According to DFT-PBEsol, half-Heusler ZrRuSb has a lattice parameter a of 6.271 Å, a ρ of 8.460 g/cc and a mean nearest-neighbour (NN) spacing of 2.715 Å.
At the DFT-PBEsol level, TiMoAlC (P63mc) shows a lattice parameter a of 3.003 Å, a unit-cell parameter c of 13.50 Å, a ρ of 5.758 g/cc and a mean nearest-neighbour (NN) spacing of 2.258 Å.
At the DFT-PBEsol level, antifluorite lithium telluride (Fm-3m) (at 1.5 GPa) shows a lattice parameter a of 6.347 Å, a ρ of 3.675 g/cc, a mean nearest-neighbour (NN) spacing of 2.748 Å, a smallest first-neighbour distance of tellurium of 2.748 Å, a largest Te–ligand distance in the first coordination shell of 2.748 Å and a relative volume variation of -4.857 %. In experiments on Li2Te (antifluorite, Fm-3m) at ambient pressure, a = 6.517 Å. In experiments on Li2Te (fluorite, Fm-3m) at ambient pressure, the density is 3.39 g/cm³ (X-ray).
At the DFT-PBEsol level, c-boron phosphide shows a lattice parameter a of 4.521 Å, a ρ of 3.003 g/cc, a mean nearest-neighbour (NN) spacing of 1.958 Å, a smallest first-neighbour distance of boron of 1.958 Å and a largest B–ligand distance in the first coordination shell of 1.958 Å. Experimentally, it has a = 4.53 Å (cubic) and a density of 2.97 g/cm³ (cubic, theoretical density).
According to DFT-PBEsol, CaF2 (calcium fluoride) (Fm-3m) (at 8 GPa) has a lattice parameter a of 5.281 Å, a ρ of 3.522 g/cc, a mean nearest-neighbour (NN) spacing of 2.287 Å, a smallest first-neighbour distance of calcium of 2.287 Å, a largest Ca–ligand distance in the first coordination shell of 2.287 Å and a relative volume variation of -7.439 %. Experimentally, CaF2 (Fm-3m) at ambient pressure has a = 5.453 Å (single crystal) and a density of 3.18 g/cm³ (natural).
At the DFT (r2SCAN) level, AgCd (Pm-3m) (+1.2% uniaxial strain along [111]) shows a lattice parameter a of 3.349 Å, a ρ of 9.739 g/cc, a mean nearest-neighbour (NN) spacing of 2.890 Å, a smallest first-neighbour distance of silver of 2.890 Å, a largest Ag–ligand distance in the first coordination shell of 2.931 Å and a ⟨ε⊥⟩ of -0.372 %. Experiment gives unstrained AgCd (cP2, Pm-3m) a = 3.332 Å (293 K).
According to DFT (r2SCAN), NaNCO (R3m) has a lattice parameter a of 3.561 Å, a unit-cell parameter c of 15.07 Å, a ρ of 1.956 g/cc, a mean nearest-neighbour (NN) spacing of 1.504 Å, a smallest first-neighbour distance of carbon of 1.186 Å and a largest C–ligand distance in the first coordination shell of 1.224 Å. In experiments on it, a = 3.576, c = 15.1 Å and the density is 1.937 g/cm³ (F5_1 type).
According to DFT-PBEsol, SrGaSiH (P3m1) (+3.6% biaxial strain in the (0001) plane) has a lattice parameter a of 4.299 Å, a unit-cell parameter c of 4.696 Å, a ρ of 4.119 g/cc and a strain perpendicular to the (0001) plane of -2.972 %. Experimentally, unstrained SrGaSiH (P3m1) has a = 4.188, c = 5.003 Å (diffraction).
At the DFT-PBEsol level, 3C-silicon carbide (F-43m) (at 8 GPa) shows a lattice parameter a of 4.307 Å, a ρ of 3.333 g/cc, a mean nearest-neighbour (NN) spacing of 1.865 Å, a smallest first-neighbour distance of silicon of 1.865 Å, a largest Si–ligand distance in the first coordination shell of 1.865 Å and a relative volume variation of -3.320 %. Experimentally, SiC (3C, F-43m) at ambient pressure has a density of 3.211 g/cm³. Experimentally, SiC (β (cubic), F-43m) at ambient pressure has a = 4.36 Å.
At the DFT-PBEsol level, face-centered cubic gold shows a lattice parameter a of 4.080 Å, a ρ of 19.27 g/cc, a mean nearest-neighbour (NN) spacing of 2.885 Å and a mean nearest-neighbour (NN) distance of gold for a coordination number of 12 of 2.885 Å. Experimentally, it has a = 4.079 Å (fcc, 298 K, X-ray diffraction) and a density of 19.3 g/cm³ (native gold).
At the DFT-PBEsol level, AgI (silver iodide) (F-43m) shows a lattice parameter a of 6.448 Å, a ρ of 5.817 g/cc, a mean nearest-neighbour (NN) spacing of 2.792 Å and a mean nearest-neighbour (NN) distance of silver for a coordination number of 4 of 2.792 Å. When it is measured, a = 6.47 Å (cF8) and the density is 5.67 g/cm³ (sphalerite).
At the DFT-PBEsol level, Zr (Fm-3m) shows a lattice parameter a of 4.464 Å, a ρ of 6.811 g/cc and a mean nearest-neighbour (NN) spacing of 3.157 Å. As measured, Zr (α, P63/mmc) has a density of 6.5 g/cm³.